First-principles data

formula; symmetry; case; method; remark; result; observed
orthorhombic Hg2Cd2SeSTe2; No. 25; under biaxial strain of -0.5% in the (001) plane; LDA; -; "length of lattice vector a 4.360 angstrom; cell length b 17.47 angstrom; c lattice constant 6.199 angstrom; density 6.981 g/cm^3; mean distance to the closest neighbouring atom 2.625 angstrom; shortest Hg–X distance (X in the first shell) 2.579 angstrom"; -
TaS2; -; sheet, +2.4% equibiaxial in-plane strain; r²SCAN; without LO-TO splitting; highest optical phonon frequency at Γ 391 cm^-1; -
o-Fe3B; -; -; r²SCAN; -; average volume per atom 10 Å^3/atom; -
monoclinic GeSiO4; No. 5; biaxially strained by +2.4% in the (001) plane, cell otherwise fixed; LDA; doubtful; direction-averaged hole mass mh (harmonic mean) 3.248 m_0; -
monoclinic PtPd3SiGe3; No. 6; under biaxial strain of +2% in the (001) plane; GGA-PBEsol; -; DOS near EF (about ±0.2 eV) 0.264 states/eV per atom; -
monoclinic Sc2SnSiO7; No. 8; -; SevenNet-l3i5 (machine-learned potential); without LO-TO splitting; highest optical phonon frequency at Γ 1026 cm^-1; -
orthorhombic Fe2Co3Au3; No. 47; at 16 gigapascals; GGA-PBE; -; "length of lattice vector a 3.704 angstrom; cell length b 3.731 angstrom; c lattice constant 7.449 angstrom; density 14.19 g/cm^3; mean distance to the closest neighbouring atom 2.566 angstrom; shortest Fe–X distance (X in the first shell) 2.535 angstrom"; -
gamma-ZrH; P42/mmc; at 3 GPa; GGA-PBE; -; "length of lattice vector a 3.198 angstrom; c lattice constant 4.997 angstrom; density 5.993 g/cm^3; mean distance to the closest neighbouring atom 2.029 angstrom; shortest Zr–X distance (X in the first shell) 2.029 angstrom; maximum first-shell Zr–neighbour separation r_max 2.029 angstrom"; ZrH (P42/mmc) at ambient pressure: a = 3.243, c = 4.948 Å (diffraction)
columbite TiO2; -; under biaxial strain of -1.2% in the (010) plane; GGA-PBEsol; -; "length of lattice vector a 4.487 angstrom; cell length b 5.568 angstrom; c lattice constant 4.827 angstrom; density 4.399 g/cm^3; mean distance to the closest neighbouring atom 1.863 angstrom; shortest Ti–X distance (X in the first shell) 1.863 angstrom"; "TiO2 (Pbcn): a = 4.531, b = 5.501, c = 4.906 Å (powder, on the paper's own axes); unstrained TiO2 (columbite TiO2-II, Pbcn): density = 4.33 g/cm³"
monoclinic In2GaAlO6; No. 8; under biaxial strain of +3% in the (001) plane; GGA-PBE; -; average volume per atom 13 Å^3/atom; -
Na6CSe; R-3m; -; GGA-PBEsol; -; DOS near EF (about ±0.2 eV) 0.477 states/eV per atom; -
hexagonal CaPt5; No. 191; under biaxial strain of -1% in the (11-20) plane; PET-OMat-S (machine-learned potential); -; average volume per atom 18 Å^3/atom; -
cubic perovskite CsCaCl3; Pm-3m; -; LDA; without LO-TO splitting; highest optical phonon frequency at Γ 305 cm^-1; -
Bi2Te2Se; -; sheet, on the lattice of Bi2Te2S; HSE06@PBE; doubtful; conduction band minimum below the vacuum level 4.1 eV; -
AlPO4; I-4; +1% biaxial strain in the (001) plane; GGA-PBEsol; -; average volume per atom 16 Å^3/atom; unstrained AlPO4 (I-4): volume = 12.94 Å³/atom (diffraction)
hexagonal Hg3InGa2C3; No. 189; -; PET-MAD-S 1.6 (machine-learned potential); -; average volume per atom 18 Å^3/atom; -
rhombohedral Li2BiSbO6; No. 146; under biaxial strain of -0.8% in the (0001) plane; GGA-PBEsol; -; average electron effective mass 0.45 m_0; -
WMoS3O; P1; -; TPSS; doubtful: it includes the strain energy of another functional's geometry; relative energy vs. Amm2 ordering -78.69 meV atom⁻¹; -
KLaAsCl; R3m; -; GGA-PBEsol; -; average volume per atom 31 Å^3/atom; -
NaTl2Bi; Fm-3m; -; SevenNet-0 (machine-learned potential); -; average volume per atom 32 Å^3/atom; -
Ba4PbSn5O15; P4/mmm; -; GGA-PBE; doubtful; direction-averaged hole mass mh (harmonic mean) 1.694 m_0; -
monoclinic ZrVSi2; No. 11; -; GGA-PBEsol; -; ⟨dNN⟩ (V site, 7-fold coordination) 2.598 angstrom; -
wurtzite GaP; No. 186; -; RPBE+D3; -; average volume per atom 21 Å^3/atom; GaP (F-43m): volume = 20.24 Å³/atom (diffraction)
orthorhombic Ta2NbSi6; No. 21; under biaxial strain of -0.8% in the (100) plane; PET-OMat-S (machine-learned potential); -; "strain energy Es 2.571 meV atom⁻¹; average in-plane stress (tensile positive) -3.553 GPa"; -